fluorite CaF2, -0.75% uniaxial deformation along [110] | GGA-PBEsol | calculated smallest direct gap 7.511 eV [observed: unstrained CaF2 (Fm-3m): smallest direct gap 12.1 eV (far-UV reflectance)]